Benchmark for C4H2N3S2 (P-1)

### Volume
| source | value | notes |
|---|---|---|
| r2SCAN+rVV10 | 11.98 Å³/atom | calculated |
| experiment | 12.43 Å³/atom | 95 K, diffraction |
| experiment | 12.84 Å³/atom | 293 K, diffraction |
| experiment | 13.08 Å³/atom | 323 K, diffraction |